Computed values

Compound & Symmetry & Case & Theory & Remark & Result & expt. \\
\hline
SrO2 & No. 139 & -2% [100] uniaxial strain & DFT-HSE06 & - & c-axis length 6.733 Å; density ρ 4.781 g cm⁻³; mean nearest-neighbor separation 1.842 Å; minimum distance from Sr to its nearest neighbors 2.591 Å; d_max from Sr to its first coordination shell 2.633 Å; average transverse strain 0.551 % & unstrained SrO2 (CaC2 type, I4/mmm): c = 6.59 Å; unstrained SrO2 (tetragonal, I4/mmm): density 4.78 g/cm³ (298 K) \\
Pt3ZrTeSe7 & No. 156 & at 2 gigapascals & rev-vdW-DF2 & - & V/N 21.6 Å^3/atom & - \\
Cu2VAlO4 & No. 164 & - & CHGNet 0.3.0 (machine-learned potential) & without LO-TO splitting & highest-frequency Γ mode without LO–TO splitting 665 cm⁻¹ & - \\
CuSnAs & No. 166 & - & rev-vdW-DF2 & - & theoretical VBM–CBM gap 0.00 eV & - \\
WRu4 & No. 87 & keeping the WAl4 lattice & DFT (LDA) & - & near-Fermi-level density of states (DOS, window half-width ≈ 0.2 eV) 1.203 states/eV per atom & - \\
ordered BeSiP1.5As0.5 & No. 6 & P1 ordering, 50% unlike pairs & DFT-r2SCAN & - & theoretical VBM–CBM gap 0.28 eV & - \\
In5Te6 & C2/m & -4.5% biaxial strain in the (010) plane & DFT-r2SCAN & - & d_max from Te to its first coordination shell 3.155 Å; strain along the (010) plane normal 4.139 % & - \\
δ′-Ti2N & No. 141 & - & MS-PBEl & - & V/N 12.7 Å^3/atom & volume 12.58 Å³/atom (diffraction) \\
Ti12CO3N2 & No. 35 & at 10 gigapascals & DFT-r2SCAN & - & d_max from Ti to its first coordination shell 2.077 Å; (V − V0)/V0 -4.402 % & - \\
ordered SrNiSn0.5Si1.5 & No. 8 & -1.5% [100] uniaxial strain & DFT-HSE06 & - & near-Fermi-level density of states (DOS, window half-width ≈ 0.4 eV) 0.316 states/eV per atom; E(ε) − E(0) 1.564 meV/atom; axial stress under uniaxial loading (tensile positive) -1.692 GPa & - \\
L12 TaCo3 & Pm-3m & -3% uniaxial strain along [111] & rMS-RPBEl & - & near-Fermi-level density of states (DOS, window half-width ≈ 0.2 eV) 0.651 states/eV per atom; avg. Fermi velocity vF 3.082 10⁵ m/s; E(ε) − E(0) 16.36 meV/atom; axial stress under uniaxial loading (tensile positive) -14.95 GPa & - \\
MoMnIrGe & No. 216 & +2% [001] uniaxial strain & PBEsol+DMFT & - & largest local d moment surviving at long times in the paramagnet 2.750 Bohr magnetons; max. instantaneous d moment 3.075 Bohr magnetons & - \\